PBEsol gives hexagonal Au2AgSn in P-6m2 (remark: without LO-TO splitting) a maximum zone-center phonon frequency (no LO-TO splitting) of 166 cm-1. PBEsol gives tetragonal Cd2HgS3 in I-4m2 (remark: without LO-TO splitting) a maximum zone-center phonon frequency (no LO-TO splitting) of 282 cm-1. PBEsol predicts that hexagonal LaCu2 in P6/mmm (remark: without LO-TO splitting) has a maximum zone-center phonon frequency (no LO-TO splitting) of 193 cm-1. PBE gives a nanosheet of Sb2Se2Te (ε_biax = +3% in plane) (remark: without LO-TO splitting) a maximum zone-center phonon frequency (no LO-TO splitting) of 174 cm-1. PBE predicts that β-Li3Sb (lattice parameters set to Li3Bi values) (remark: without LO-TO splitting) has a maximum zone-center phonon frequency (no LO-TO splitting) of 303 cm-1. MACE-MPA-0 (machine-learned potential) predicts that trigonal InB2N2P in P3m1 (remark: doubtful: it relaxed to a cell whose proportions differ from the given one's by over 8%; without LO-TO splitting) has a maximum zone-center phonon frequency (no LO-TO splitting) of 990 cm-1. PBEsol+D3(BJ) gives rhombohedral CuAlSSe in R3m (remark: without LO-TO splitting) a maximum zone-center phonon frequency (no LO-TO splitting) of 540 cm-1. PBE+D3(BJ) predicts that a nanosheet of BiSbTe3 (remark: without LO-TO splitting) has a maximum zone-center phonon frequency (no LO-TO splitting) of 172 cm-1. MACE-MPA-0 (machine-learned potential) gives triclinic Si2Bi3PO14 in P1 (remark: without LO-TO splitting) a maximum zone-center phonon frequency (no LO-TO splitting) of 1059 cm-1. GFN1-xTB (tight binding) gives tetragonal Ti3NbN4 in P4/mmm (remark: without LO-TO splitting) a maximum zone-center phonon frequency (no LO-TO splitting) of 458 cm-1. r²SCAN gives a sheet of WMoS2Se2 (remark: without LO-TO splitting) a maximum zone-center phonon frequency (no LO-TO splitting) of 407 cm-1. CHGNet 0.3.0 (machine-learned potential) predicts that orthorhombic SnGeO4 in Cmmm (-1.5% isotropic strain within the (010) plane) (remark: without LO-TO splitting) has a maximum zone-center phonon frequency (no LO-TO splitting) of 742 cm-1. PBE gives cubic Mg2ZrSnO6 in Fm-3m (remark: without LO-TO splitting) a maximum zone-center phonon frequency (no LO-TO splitting) of 875 cm-1. PET-OMat-S (machine-learned potential) gives K3Mo2O7Cl in P63/mmc (remark: without LO-TO splitting) a maximum zone-center phonon frequency (no LO-TO splitting) of 913 cm-1. PET-OMAD-S (machine-learned potential) gives monoclinic CdHgZnTe3 in Cm (remark: without LO-TO splitting) a maximum zone-center phonon frequency (no LO-TO splitting) of 177 cm-1. Experimentally, unstrained NbP (non-centrosymmetric body-centred tetragonal (NbAs type), I41md) has a highest zone-centre phonon of 389.2 cm⁻¹ (single crystal, 300 K, polarized micro-Raman). SevenNet-0 (machine-learned potential) gives hexagonal NbP in P-6m2 (lattice parameters set to MoP values) (remark: without LO-TO splitting) a maximum zone-center phonon frequency (no LO-TO splitting) of 375 cm-1.